| formula | symmetry | system | theory | remark | result | experiment |
|---|---|---|---|---|---|---|
| lead-tin yellow type I (O$_4$Pb$_2$Sn) | P4$_2$/mbc | 2 GPa | GGA-PBE | doubtful | directional harmonic mean hole mass ⟨1/m$_h$*⟩⁻¹ 1.258 m_0 | - |
| CaSn | Cmcm | - | revPBE+D3(BJ) | - | density of electronic states g(E) within roughly 0.2 eV on either side of the Fermi level 0.495 states/eV per atom | - |
| NiSe | R3m | - | rev-vdW-DF2 | - | crystal density 7.202 g/cm³; average nearest-neighbor distance 2.372 Å; unit cell dimension a 9.954 Å; c-axis lattice parameter 3.329 Å; shortest interatomic distance involving Ni 2.372 Å | density 7.114 g/cm³ (γ, millerite type, powder, X-ray), a = 10.01 Å (mäkinenite (γ)) |
| Al$_2$PSb | R-3m | - | GGA-PBEsol | doubtful | ⟨v$_F$⟩ 9.955 10⁵ m/s | - |
| CoCu$_2$F$_6$Ni | R-3 | - | PBE+U | - | unit cell dimension a 5.429 Å; c-axis lattice parameter 13.94 Å | - |
| CoNiSi | F-43m | at the lattice parameters of PtNiSi | GGA-PBE | - | magnetic moment per atom 0.62 Bohr magnetons per atom | - |
| Ge$_2$SeTe | Cm | uniaxially strained by +1.5% along [010] | HSE06@PBE | - | computed smallest direct gap 0.944 eV | - |
| ZrO2 | P42/nmc | -4.5% biaxial strain in the (100) plane, other dimensions held | GW (G₀W₀@PBE) | - | computed smallest direct gap 5.638 eV | ZrO2 (tetragonal, P42/nmc): smallest direct gap 5.87 eV (film, nanostructure, 5 nm layers in Al2O3 nanolaminate, Al2O3 absorption subtracted, optical transmission and reflection) |
| Au$_3$In$_4$P$_7$ | R3m | - | PBE+D3(BJ) | - | density of electronic states g(E) within roughly 0.4 eV on either side of the Fermi level 0.443 states/eV per atom | - |
| CuGaS$_2$ | P3m1 | -1.5% (0001) biaxial strain | GGA-PBE | - | perpendicular strain ε$_⊥$ along the (0001) normal 0.860 % | - |
| O$_2$PbSeZr | P4/mmm | 7.5 GPa | GGA-PBEsol | without LO-TO splitting | highest optical phonon frequency at Γ 480 1/cm | - |
| Al$_2$LaO$_6$Y | Imm2 | (001) biaxial strain, ε$_∥$ = +1.5%, ε$_⊥$ = 0 | GGA-PBEsol | - | computed smallest direct gap 4.160 eV | - |
| Al$_4$Sr | I4/mmm | - | LDA | without LO-TO splitting | highest optical phonon frequency at Γ 388 1/cm | - |
| bcc W | - | -3% (001) biaxial strain | r²SCAN | - | density of electronic states g(E) within roughly 0.2 eV on either side of the Fermi level 0.420 states/eV per atom; ⟨v$_F$⟩ 8.914 10⁵ m/s; strain energy E$_s$ 57.57 meV atom⁻¹; direction-averaged in-plane stress σ$_{ip}$ (positive for tension) -20.83 GPa | - |
| Ca$_3$Pb | Pm-3m | -2% (110) biaxial strain | GGA-PBEsol | - | volume per atom 30.1 Å^3/atom | - |
| SiGe | Imm2 | - | GGA-PBE | - | volume per atom 21.9 Å^3/atom | - |
| NbW$_2$ | P-3m1 | - | revPBE | - | volume per atom 16.8 Å^3/atom | - |
| CdMnTe$_2$ | Pmmm | - | GGA-PBE | doubtful: it includes the strain energy of another functional's geometry | ΔH$_f$ -0.13 eV per atom | - |
| PtS | P4$_2$/mmc | (001) biaxial strain, ε$_∥$ = +2%, ε$_⊥$ = 0 | GFN1-xTB (tight binding) | doubtful: it relaxed to a cell whose proportions differ from the given one's by over 8%; without LO-TO splitting | highest optical phonon frequency at Γ 353 1/cm | - |
| InN$_2$Sc | R3m | - | GGA-PBE | doubtful | average high-frequency dielectric constant 7.607; zero-frequency electronic refractive index (directional average) 2.758 | - |
| Ag$_3$Co$_3$Fe$_2$ | P4mm | uniaxially strained by +0.75% along [001] | GGA-PBEsol | - | unit cell dimension a 3.811 Å; c-axis lattice parameter 7.265 Å; crystal density 9.634 g/cm³; average nearest-neighbor distance 2.507 Å; shortest bond length from Co to its first coordination sphere 2.394 Å; maximum distance from Co to its first-shell neighbors 2.729 Å | - |
| O$_6$RuSnSr$_2$ | C2/m | - | SevenNet-l3i5 (machine-learned potential) | - | ΔH$_f$ -1.96 eV per atom | - |
| MgO$_6$Zn$_5$ | P31m | +2% (10-10) biaxial strain | rigid-ion Morse (force field) | - | volume per atom 11.9 Å^3/atom | - |
| GaLi$_2$ | Cmcm | (010) biaxial strain, ε$_∥$ = +1.5%, ε$_⊥$ = 0 | SCAN | - | density of electronic states g(E) within roughly 0.2 eV on either side of the Fermi level 0.230 states/eV per atom | - |
| Ge$_5$Si$_3$ | Pm | -1% (010) biaxial strain | GFN1-xTB (tight binding) | doubtful: the gap is so narrow that the bands may be crossed or inverted | computed smallest direct gap 0.218 eV | - |
| LiO$_2$Sc | P4$_1$2$_1$2 | - | MACE-MPA-0 (machine-learned potential) | - | shear modulus (VRH average) 17.56 GPa; Young's modulus E in the Hill approximation 47.48 GPa; elastic constant C$_{11}$ 64.73 GPa; elastic constant C$_{12}$ 54.59 GPa; elastic constant C$_{13}$ 37.58 GPa; elastic constant C$_{33}$ 92.69 GPa | - |
| HfO$_5$W | Pmn2$_1$ | (100) biaxial strain, ε$_∥$ = +2%, ε$_⊥$ = 0 | r²SCAN | - | effective mass of electrons 0.87 m_0 | - |
| AlGa$_3$O$_6$ | Cm | -1.5% (010) biaxial strain | HSE06@PBE | - | computed bandgap 4.72 eV | Al0.5Ga1.5O3 (alloy, monoclinic beta, C2/m): band gap 5.15 eV (film, XPS energy loss onset) |
| Ge9C | R3m | - | PET-MAD-S 1.6 (machine-learned potential) | - | min. optical phonon freq. at Γ (imag. as negative) 48.63 1/cm | - |
| InGa2As3 | Imm2 | +1.5% uniaxial strain along [001] | GFN1-xTB (tight binding) | - | volume per atom 24.5 Å^3/atom | - |
| AlGaN$_3$Y | P3m1 | at the lattice parameters of YScAlN$_3$ | r²SCAN | - | computed smallest direct gap 2.017 eV | - |
| rock-salt ScN | Fm-3m | -3% biaxial strain in the (001) plane | GGA-PBE | - | density of electronic states g(E) within roughly 0.2 eV on either side of the Fermi level 0.026 states/eV per atom; strain energy E$_s$ 33.15 meV atom⁻¹; direction-averaged in-plane stress σ$_{ip}$ (positive for tension) -16.20 GPa | - |